Within r2SCAN, HfPd<sub>2</sub>Cu in P4/mmm is found to have a mean atomic volume of 15 Å3/atom. PtGaSi in P4/nmm was studied in PBEsol, where its mean atomic volume equals 17 Å3/atom. Within r2SCAN, tetragonal potassium niobate is found to have a mean atomic volume of 13 Å3/atom. In experiments on it, the volume is 12.98 Å³/atom (diffraction). UPS in P4/nmm was studied in r2SCAN, where its mean atomic volume equals 20 Å3/atom. In experiments on it, the volume is 19.34 Å³/atom (diffraction). Within LDA, rock-salt indium monoselenide in Fm-3m is found to have a mean atomic volume of 24 Å3/atom. Within r2SCAN, Cr3Sn in Pm-3n is found to have a mean atomic volume of 13 Å3/atom. MgCdTe<sub>2</sub> in P-6m2 (m/n superlattice, m = 2, n = 2) was studied in PET-OMat-S (machine-learned potential), where its mean atomic volume equals 28 Å3/atom. Within MACE-MPA-0 (machine-learned potential), VRu3 in Pm-3m is found to have a mean atomic volume of 14 Å3/atom. YLuLa<sub>6</sub>O<sub>2</sub> in Pmma (m/n superlattice, m = 2, n = 2) was studied in r2SCAN, where its mean atomic volume equals 28 Å3/atom. MgAlGaSe4 in P222 (1 + 1 superlattice) was studied in PBEsol, where its mean atomic volume equals 25 Å3/atom. HfCoNiSi<sub>3</sub> in R3m was studied in r2SCAN, where its mean atomic volume equals 14 Å3/atom. Within SevenNet-0 (machine-learned potential), Co<sub>2</sub>Ni in Pnma is found to have a mean atomic volume of 11 Å3/atom. MnCoFe2 in P4/mmm (1 + 1 superlattice) was studied in PET-OMat-S (machine-learned potential), where its mean atomic volume equals 11 Å3/atom. Within r2SCAN+SOC, TaAsP in Cm is found to have a mean atomic volume of 17 Å3/atom. CdHgS<sub>2</sub> in R-3m was studied in r2SCAN, where its mean atomic volume equals 21 Å3/atom. Within PBEsol, Ti<sub>2</sub>RhAu<sub>3</sub> in P4mm is found to have a mean atomic volume of 16 Å3/atom.